First-principles data

CSi$_{4}$ in I$\bar{4}$m2, tetragonal was studied in DFT (PBEsol) (remark: without LO-TO splitting), where its top zone-centre optical mode equals 627 1/cm.

Within DFT (r2SCAN), Ni3In in P63/mmc (+3% biaxial strain in the (11-20) plane) (remark: without LO-TO splitting) is found to have a top zone-centre optical mode of 262 1/cm.

AsPRh$_{2}$Zr$_{2}$ in P$\bar{4}$m2, tetragonal was studied in SevenNet-0 (machine-learned potential) (remark: without LO-TO splitting), where its top zone-centre optical mode equals 215 1/cm.

Experimentally, unstrained InVO4 (Cmcm) has a highest zone-centre phonon of 918 cm⁻¹ (Raman). Within DFT (PBEsol), InVO4 in Cmcm (+1.6% uniaxial strain along [100]) (remark: without LO-TO splitting) is found to have a top zone-centre optical mode of 929 1/cm.

Within PET-MAD-S 1.6 (machine-learned potential), AuHK$_{2}$ in R$\bar{3}$m, rhombohedral (remark: without LO-TO splitting) is found to have a top zone-centre optical mode of 549 1/cm.

Within DFT (r2SCAN), In4AlN5 in R3m (remark: without LO-TO splitting) is found to have a top zone-centre optical mode of 761 1/cm.

MoTa2NbC4 in P4/mmm was studied in DFT (PBEsol) (remark: without LO-TO splitting), where its top zone-centre optical mode equals 686 1/cm.

ClCsF in I4/mmm, tetragonal was studied in SevenNet-0 (machine-learned potential) (remark: without LO-TO splitting), where its top zone-centre optical mode equals 370 1/cm.

CoPdNi4 in Cmmm (+0.75% biaxial strain in the (001) plane) was studied in EAM (force field) (remark: without LO-TO splitting), where its top zone-centre optical mode equals 291 1/cm.

Within DFT (r2SCAN), Cu$_{2}$P in Fm$\bar{3}$m, cubic (remark: without LO-TO splitting) is found to have a top zone-centre optical mode of 278 1/cm.

Within DFT (PBEsol), NbNi4 in I4/m (remark: without LO-TO splitting) is found to have a top zone-centre optical mode of 248 1/cm.

Ba$_{2}$PbSSe$_{3}$Sn in Pm, monoclinic (-1% uniaxial deformation along [001]) was studied in PET-OMat-S (machine-learned potential) (remark: without LO-TO splitting), where its top zone-centre optical mode equals 181 1/cm.

Within DFT (r2SCAN), BaGa$_{3}$Mg in I4mm, tetragonal (remark: without LO-TO splitting) is found to have a top zone-centre optical mode of 249 1/cm.

Fe$_{2}$MnRu in I4/mmm, tetragonal was studied in MACE-MPA-0 (machine-learned potential) (remark: without LO-TO splitting), where its top zone-centre optical mode equals 191 1/cm.

SnGeBi2Te5 in R3m (+0.8% uniaxial strain along [1-100]) was studied in r2SCAN+rVV10 (remark: without LO-TO splitting), where its top zone-centre optical mode equals 174 1/cm.

BaSrAsI in R3m was studied in PET-OMat-S (machine-learned potential) (remark: without LO-TO splitting), where its top zone-centre optical mode equals 140 1/cm.

Within DFT (PBEsol), HgZn2SSe2 in Imm2 (remark: without LO-TO splitting) is found to have a top zone-centre optical mode of 274 1/cm.

Within DFT (r2SCAN), Cd$_{2}$OTe in I$\bar{4}$2d, tetragonal (+3% isotropic strain within the (001) plane) (remark: without LO-TO splitting) is found to have a top zone-centre optical mode of 399 1/cm.

CdHgZn3S3Te2 in Cm was studied in DFT (r2SCAN) (remark: without LO-TO splitting), where its top zone-centre optical mode equals 311 1/cm.

Within SevenNet-0 (machine-learned potential), LiIn₂AlCl₆ in Fm3̄m (remark: without LO-TO splitting) is found to have a top zone-centre optical mode of 316 1/cm.

Within PET-MAD-S 1.6 (machine-learned potential), AgCu$_{2}$SbTe$_{4}$ in I$\bar{4}$2m, tetragonal (remark: without LO-TO splitting) is found to have a top zone-centre optical mode of 176 1/cm.

SiCl4 in I-42m was studied in PET-MAD-S 1.6+D3(BJ) (machine-learned potential) (remark: without LO-TO splitting), where its top zone-centre optical mode equals 581 1/cm.

CdTlAsSe in R3m was studied in PET-OMat-S+D3(BJ) (machine-learned potential) (remark: without LO-TO splitting), where its top zone-centre optical mode equals 189 1/cm.

Hg$_{2}$MgS$_{4}$Zn in R3m, rhombohedral was studied in PET-OMat-S (machine-learned potential) (remark: without LO-TO splitting), where its top zone-centre optical mode equals 351 1/cm.

ordered Ga$_{0.25}$Al$_{0.75}$N in R3m, rhombohedral (pressure: 8 GPa) was studied in DFT (r2SCAN) (remark: without LO-TO splitting), where its top zone-centre optical mode equals 878 1/cm.

Within hybrid DFT (HSE06), NbRu$_{3}$ in Pm$\bar{3}$m, cubic (at the lattice parameters of NbNi$_{3}$) (remark: without LO-TO splitting) is found to have a top zone-centre optical mode of 318 1/cm.

Experiment gives unstrained In2O3 (cubic bixbyite, Ia-3) a highest zone-centre phonon of 636.2 cm⁻¹ (single crystal, 10 K, Raman spectroscopy). In$_{2}$O$_{3}$ in Pbcn, orthorhombic (+3% isotropic strain within the (001) plane) was studied in DFT (r2SCAN) (remark: without LO-TO splitting), where its top zone-centre optical mode equals 617 1/cm.

Within DFT (PBEsol), CCa$_{2}$Ge$_{2}$Os$_{2}$ in C2/m, monoclinic (strained +3.6% in shear between [010] and [001]) (remark: without LO-TO splitting) is found to have a top zone-centre optical mode of 947 1/cm.

Within SevenNet-0 (machine-learned potential), AlIr$_{2}$Zn in P4/mmm, tetragonal (remark: without LO-TO splitting) is found to have a top zone-centre optical mode of 318 1/cm.

hexagonal close-packed Ni (strained +3% in shear between [1$\bar{1}$00] and [11$\bar{2}$0]) was studied in ADP (force field) (remark: without LO-TO splitting), where its top zone-centre optical mode equals 325 1/cm.

Al$_{3}$PtRhRu in Amm2, orthorhombic was studied in hybrid DFT (HSE06) (remark: without LO-TO splitting), where its top zone-centre optical mode equals 376 1/cm.

Within PET-OMat-S (machine-learned potential), SrCaO4 in C2 (+3% biaxial strain in the (001) plane) (remark: without LO-TO splitting) is found to have a top zone-centre optical mode of 817 1/cm.